First-principles data

Compound, Space group, Case, Theory, Remark, Result, lab value
MoRuIrO6, P3m1, -, DFT-HSE06, -, max. atomic spin moment ms 1.792 Bohr magnetons, -
trigonal Eu2H3Br, P-3m1, -, EV93, -, max. atomic spin moment ms 6.635 Bohr magnetons, -
triclinic C7H7Cl2CuN7, P-1, pressurized to 3 GPa, DFT (LDA), -, max. atomic spin moment ms 0.475 Bohr magnetons, -
tetragonal TiMnFe2Ir2Al2, P-4m2, "P-4m2 chemical order, 67% hetero-pairs", DFT-r2SCAN, -, max. atomic spin moment ms 3.380 Bohr magnetons, -
rhombohedral Ca3NiMnO6, R-3c, -1.2% isotropic strain within the (11-20) plane, DFT-r2SCAN, not the ground state, max. atomic spin moment ms 2.743 Bohr magnetons; median optical excitation energy 6.989 eV; strain energy per atom 3.278 meV per atom; mean in-plane normal stress in the tension-positive convention -3.617 GPa, "unstrained Ca3NiMnO6 (R-3c): ordered moment = 2.2 μB (for Mn, neutron powder diffraction)"
trigonal RbCrVCl6, P-31m, -, DFT-HSE06, "doubtful: the run may have ended in a false, metastable or unconverged electronic or spin state", max. atomic spin moment ms 3.157 Bohr magnetons, -
orthorhombic FrKMnF5, Pmmm, shear strain of +3.6% between the [001] and [100] directions, DFT-r2SCAN, -, max. atomic spin moment ms 3.408 Bohr magnetons; strain energy per atom 1.246 meV per atom; shear stress 0.566 GPa, -
cubic Fe4PtPd, F-43m, parallel (FM) spin order, DFT-HSE06, -, max. atomic spin moment ms 2.932 Bohr magnetons, -
tetragonal TaMnIr2, P4/mmm, parallel (FM) spin order, OFR2, -, max. atomic spin moment ms 2.225 Bohr magnetons, -
triclinic Mg2CuAs2O8, P-1, -, PBEsol+SOC, -, max. atomic spin moment ms 0.603 Bohr magnetons; maximum magnitude of the site-projected orbital moment 0.093 Bohr magnetons, -
tetragonal Mn5SeTe4, I-4m2, FM, DFT-HSE06, -, max. atomic spin moment ms 4.648 Bohr magnetons, -
orthorhombic Cu2MnSbS4, Fmm2, parallel (FM) spin order, DFT-HSE06, -, max. atomic spin moment ms 4.233 Bohr magnetons, -
rhombohedral RbIrF6 (rubidium hexafluoroiridate(V)), R-3m, lattice parameters set to KIrF6 values, DFT-r2SCAN, -, max. atomic spin moment ms 1.319 Bohr magnetons, -
MgV2S4, Fd-3m, spins parallel, DFT-r2SCAN, -, max. atomic spin moment ms 1.924 Bohr magnetons, -
rhombohedral MnHgTe2, R-3m, parallel (FM) spin order, DFT-HSE06, -, max. atomic spin moment ms 3.985 Bohr magnetons, -
orthorhombic Cu2InNiF8, Cmmm, -, DFT-HSE06, -, max. atomic spin moment ms 1.796 Bohr magnetons, -